Computed values

hybrid DFT (HSE06) gives CsZnSb [P-6m2] a volume of 37 Å³ per atom.

rev-vdW-DF2 gives Pd2V [Immm, no. 71] a volume of 14 Å³ per atom. When it is measured, the volume is 14.18 Å³/atom (diffraction).